LaNiO3 [R-3c], +3% biaxial strain in the (0001) plane / rVV10 / D(E) averaged from about 0.2 eV below to about 0.2 eV above EF: 0.387 states/eV per atom
ScTaPt4Ga2 [P-6m2], at 3 GPa / r²SCAN+SOC / D(E) averaged from about 0.2 eV below to about 0.2 eV above EF: 0.405 states/eV per atom
face-centered cubic cobalt / HSE06 / D(E) averaged from about 0.2 eV below to about 0.2 eV above EF: 0.455 states/eV per atom / spin polarization near EF: -55.48 % / maximum site-projected spin moment: 1.939 μB [observed: Co (cubic close-packed (fcc), nanocrystalline, Fm-3m): ordered moment 1.8 μB (film, 21.6 nm, for Co, 300 K, SQUID magnetometry)]
Ti6C [P-31m] / r²SCAN / D(E) averaged from about 0.2 eV below to about 0.2 eV above EF: 0.743 states/eV per atom / polycrystalline shear modulus in the Voigt-Reuss-Hill approximation: 76.56 GPa / Young's modulus (Voigt–Reuss–Hill average): 192.3 GPa / elastic stiffness constant C11: 236.8 GPa / elastic stiffness constant C12: 77.18 GPa / elastic stiffness constant C13: 76.42 GPa
Zr4CrAlN2 [P-6m2] / HSE06 (remark: doubtful) / D(E) averaged from about 0.2 eV below to about 0.2 eV above EF: 0.487 states/eV per atom
Cd2Pb [Fm-3m], on the lattice of Mg2Pb / vdW-DF-cx / D(E) averaged from about 0.2 eV below to about 0.2 eV above EF: 0.287 states/eV per atom / Fermi velocity averaged over the Fermi surface: 10.25 10⁵ m/s
CuAg3Co3Rh [P-4m2] / TM / D(E) averaged from about 0.2 eV below to about 0.2 eV above EF: 0.897 states/eV per atom / spin polarization near EF: -65.43 % / maximum site-projected spin moment: 1.932 μB
CuIr3Zr2Si4 [P-4m2], +3% biaxial (001) strain at constant perpendicular cell length / optPBE-vdW / D(E) averaged from about 0.2 eV below to about 0.2 eV above EF: 0.510 states/eV per atom / elastic strain energy: 29.54 meV/atom / avg. in-plane stress (+ = tension): 9.300 GPa
hexagonal Fe3Ge / r²SCAN-L / D(E) averaged from about 0.2 eV below to about 0.2 eV above EF: 0.542 states/eV per atom / spin polarization near EF: -20.07 % / maximum site-projected spin moment: 2.246 μB [observed: ordered moment 2 μB (hexagonal kagome, Mn3Sn type, for Fe)]
Rh4HfLa2Ge3 [P-4m2], -2% (100) biaxial strain / GGA-PBEsol / D(E) averaged from about 0.2 eV below to about 0.2 eV above EF: 0.522 states/eV per atom / elastic strain energy: 9.351 meV/atom / avg. in-plane stress (+ = tension): -3.948 GPa
Pb5Au2 [R-3m], external pressure of 1 GPa / HSE06 / D(E) averaged from about 0.2 eV below to about 0.2 eV above EF: 0.418 states/eV per atom
Co5W [Cmmm] / TM / D(E) averaged from about 0.2 eV below to about 0.2 eV above EF: 1.035 states/eV per atom / spin polarization near EF: -42.23 % / maximum site-projected spin moment: 1.363 μB
ZnFeMnW [F-43m], keeping the WMnFeAl lattice / PBEsol+SOC / D(E) averaged from about 0.2 eV below to about 0.2 eV above EF: 0.933 states/eV per atom / maximum site-projected spin moment: 0.634 μB / largest orbital moment magnitude on any atom: 0.027 μB
Ruddlesden-Popper MoSr2O4 / r²SCAN / D(E) averaged from about 0.2 eV below to about 0.2 eV above EF: 0.338 states/eV per atom
TiAl2 [Cmcm] / LDA / D(E) averaged from about 0.2 eV below to about 0.2 eV above EF: 0.734 states/eV per atom
lanthanum ferrite [Imma], +0.8% (001) biaxial strain / r²SCAN / D(E) averaged from about 0.2 eV below to about 0.2 eV above EF: 0.150 states/eV per atom / spin polarization near EF: -28.67 % / maximum site-projected spin moment: 4.048 μB / elastic strain energy: 1.247 meV/atom / avg. in-plane stress (+ = tension): 2.187 GPa [observed: unstrained LaFeO3 (Pnma): ordered moment 4.6 μB (for Fe)]
Ni4Pt3Si [P4/mmm], external pressure of 9 GPa / GGA-PBEsol (remark: doubtful: the average over energy may be far from the value at the Fermi level itself, and can even change the other way) / D(E) averaged from about 0.2 eV below to about 0.2 eV above EF: 0.968 states/eV per atom
Pb2U [Cmmm] / r²SCAN / D(E) averaged from about 0.2 eV below to about 0.2 eV above EF: 0.652 states/eV per atom / spin polarization near EF: 26.41 % / maximum site-projected spin moment: 2.709 μB
Pb5AuSc [P4/mmm] / r²SCAN / D(E) averaged from about 0.2 eV below to about 0.2 eV above EF: 0.628 states/eV per atom
PtNbTiSi3 [Amm2] / GGA-PBEsol / D(E) averaged from about 0.2 eV below to about 0.2 eV above EF: 0.484 states/eV per atom
Cu2Sb-type manganese aluminum germanide, +1% [100] uniaxial strain / optB88-vdW / D(E) averaged from about 0.2 eV below to about 0.2 eV above EF: 0.544 states/eV per atom / spin polarization near EF: -53.88 % / maximum site-projected spin moment: 1.734 μB [observed: unstrained MnAlGe (P4/nmm): ordered moment 1.4 μB (powder, for Mn, neutron diffraction)]
Bi2MnO6 [P-31m] / r²SCAN / D(E) averaged from about 0.2 eV below to about 0.2 eV above EF: 0.325 states/eV per atom / spin polarization near EF: -4.12 %
Hf2FeCu [P4/mmm] / r²SCAN / D(E) averaged from about 0.2 eV below to about 0.2 eV above EF: 0.607 states/eV per atom / Fermi velocity averaged over the Fermi surface: 3.592 10⁵ m/s / polycrystalline shear modulus in the Voigt-Reuss-Hill approximation: 65.16 GPa / Young's modulus (Voigt–Reuss–Hill average): 171.9 GPa / elastic stiffness constant C11: 260.0 GPa / elastic stiffness constant C12: 100.5 GPa
WCu8 [I4/mmm], on the lattice of WNi8 / HSE12 / D(E) averaged from about 0.2 eV below to about 0.2 eV above EF: 0.314 states/eV per atom
AuPt4U [F-43m] / GGA-PBEsol / D(E) averaged from about 0.2 eV below to about 0.2 eV above EF: 1.780 states/eV per atom / spin polarization near EF: 75.69 % / maximum site-projected spin moment: 1.445 μB
PuZn2 [P6/mmm] / WC / D(E) averaged from about 0.2 eV below to about 0.2 eV above EF: 1.624 states/eV per atom / Fermi velocity averaged over the Fermi surface: 1.504 10⁵ m/s / spin polarization near EF: 70.83 % / maximum site-projected spin moment: 4.903 μB
Ti2GaC [R3m], +2% uniaxial strain along [1-100] / LDA / D(E) averaged from about 0.2 eV below to about 0.2 eV above EF: 0.340 states/eV per atom / Fermi velocity averaged over the Fermi surface: 4.282 10⁵ m/s
BiCuAg [I4/mmm], keeping the AgCuSn lattice / HSE06 / D(E) averaged from about 0.2 eV below to about 0.2 eV above EF: 0.330 states/eV per atom
YCaSe2 [R-3m], +1.5% (0001) biaxial strain / LDA / D(E) averaged from about 0.2 eV below to about 0.2 eV above EF: 0.366 states/eV per atom / Fermi velocity averaged over the Fermi surface: 6.393 10⁵ m/s / elastic strain energy: 3.533 meV/atom / avg. in-plane stress (+ = tension): 1.635 GPa
GaBiN [R-3m] / rev-vdW-DF2 / D(E) averaged from about 0.2 eV below to about 0.2 eV above EF: 0.225 states/eV per atom
AuSi4Sb2 [C2/m] / r²SCAN / D(E) averaged from about 0.2 eV below to about 0.2 eV above EF: 0.293 states/eV per atom
MnB [Cmcm], +3% biaxial strain in the (001) plane / GGA-PBEsol / D(E) averaged from about 0.2 eV below to about 0.2 eV above EF: 0.584 states/eV per atom / Fermi velocity averaged over the Fermi surface: 2.805 10⁵ m/s / spin polarization near EF: 19.10 % / maximum site-projected spin moment: 1.700 μB / elastic strain energy: 22.75 meV/atom / avg. in-plane stress (+ = tension): 14.63 GPa